Computed values

TiGe₂O₆ (C222, No. 21)
functional: DFT (PBEsol)
volume: 18 Å³/atom

TiC (P6₃/mmc, No. 194), -2% biaxial strain in the (10-10) plane
functional: DFT (PBE)
density of states within about 0.2 eV of the Fermi level: 0.123 states/eV per atom

Sr2ZrGeO6 (Fm-3m)
functional: DFT (PBE)
volume: 13 Å³/atom

ordered Sc₀.₅Ga₀.₅N (Pmc2₁, No. 26)
functional: DFT (PBEsol)
electron effective mass: 0.31 m_e

LaZn₂GaAs (P4/nmm, No. 129)
functional: DFT (PBE)
formation energy: -0.5 eV/atom

TaTi4C5 (R-3m), +1.5% biaxial strain in the (0001) plane
functional: r²SCAN+rVV10
density of states within about 0.2 eV of the Fermi level: 0.205 states/eV per atom
energy relative to the unstrained cell: 8.721 meV/atom
mean in-plane stress, positive in tension: 8.958 GPa

Ba₂TaZrO₆ (P4/mmm, No. 123), at 5 GPa
functional: r2SCAN meta-GGA
density of states within about 0.2 eV of the Fermi level: 0.187 states/eV per atom

InScAl₂O₆ (P2₁/c, No. 14), -1% biaxial strain in the (001) plane
functional: r2SCAN meta-GGA
energy relative to the unstrained cell: 2.060 meV/atom
mean in-plane stress, positive in tension: -3.091 GPa

Ti₆BSi₂ (P-62m, No. 189), +4.5% shear strain between [1-100] and [0001]
functional: PW91
density of states at the Fermi level: 0.622 states/eV per atom

InGaAlN₃ (P6₃mc, No. 186)
functional: DFT (PBEsol)
remark: doubtful
mean electronic relative permittivity: 6.344
long-wavelength refractive index (mean over directions): 2.519

WGeSi (Cmcm, No. 63), -0.8% uniaxial strain along [100]
functional: WC
density of states within about 0.2 eV of the Fermi level: 0.156 states/eV per atom

TiSi₃O₈ (C2, No. 5)
functional: DFT (PBEsol)
mean distance from the Ti site to its 4 nearest neighbours: 1.800 Å

Sn (Cmcm)
functional: GFN1-xTB (tight binding)
volume: 37 Å³/atom
measured: Sn (I41/amd): volume = 27.05 Å³/atom (diffraction)

GeHfO4 (P312)
functional: r2SCAN meta-GGA
remark: doubtful
hole mass (harmonic mean over directions): 2.847 m_e

Na2TeO3 (Pma2), +1.5% uniaxial strain along [100]
functional: DFT (PBE)
electron effective mass: 1.01 m_e

TiWSi₄ (Amm2, No. 38), -3.6% uniaxial strain along [001], other dimensions held
functional: r2SCAN meta-GGA
theoretical band gap: 0.0 eV

Pb₄Nb₂O₉ (P-3m1, No. 164)
functional: r2SCAN meta-GGA
hole mass (harmonic mean over directions): 1.538 m_e

MoP (P-6m2, No. 187), at 10 GPa
functional: DFT (PBE)
volume: 14 Å³/atom
measured: MoP (P-6m2) at ambient pressure: volume = 14.35 Å³/atom (diffraction)

W₃MoS₄Te₄ (P3m1, No. 156)
functional: r²SCAN+D3(BJ)
lattice constant a: 3.344 Å
lattice constant c: 26.27 Å
density: 8.395 g/cm³
mean distance to the nearest neighbour: 2.521 Å

Pb₂Bi₂Se₅ (P-3m1, No. 164), +2% biaxial strain in the (0001) plane, other dimensions held
functional: rev-vdW-DF2
energy relative to the unstrained cell: 6.342 meV/atom
mean in-plane stress, positive in tension: 1.902 GPa

MoO₃ (Ama2, No. 40), on the lattice of CrO3
functional: PBE+D3(BJ)
theoretical band gap: 2.7 eV
measured: unstrained MoO3 (Pnma): band gap = 2.8 eV (powder, diffuse reflectance)

HfSiC₂ (P6₃mc, No. 186)
functional: DFT (PBEsol)
electron effective mass: 0.49 m_e

SrSe (Fm-3m), +1.2% shear strain between [001] and [110]
functional: DFT (PBEsol)
remark: doubtful
electron effective mass: 0.36 m_e

Sb₂Ga₂PAs₃ (Pm, No. 6)
functional: DFT (PBEsol)
volume: 26 Å³/atom

HfTi2O6 (C222), at 2 GPa
functional: DFT (PBE)
longest distance from Ti to its first shell of neighbours: 1.811 Å
change in volume: -2.593 %

ordered MoSe₁.₅Te₀.₅ (P3m1, No. 156), +1.6% biaxial strain in the (0001) plane, other dimensions held
functional: DFT-LDA
electron effective mass: 0.71 m_e

YGaO₃ (R-3, No. 148), R-3 order with 43% unlike pairs
functional: r2SCAN meta-GGA
volume: 13 Å³/atom

MnNiP (P-62m, No. 189), -1.2% biaxial strain in the (0001) plane
functional: DFT-LDA
strain normal to the (0001) plane: 1.265 %

L12 TiZn3 (Pm-3m)
functional: PET-OMat-S (machine-learned potential)
volume: 15 Å³/atom
measured: volume = 15.20 Å³/atom (diffraction)

HfZr₃C₂N₂ (Cm, No. 8)
functional: PET-OMAD-S (machine-learned potential)
bulk modulus: 231 GPa

CaCo₄O₈ (R-3m, No. 166)
functional: DFT (PBEsol)
magnetic moment: 0.2 μB/atom

YInAlN₃ (I4mm, No. 107), at 5 GPa
functional: DFT-LDA
volume: 11 Å³/atom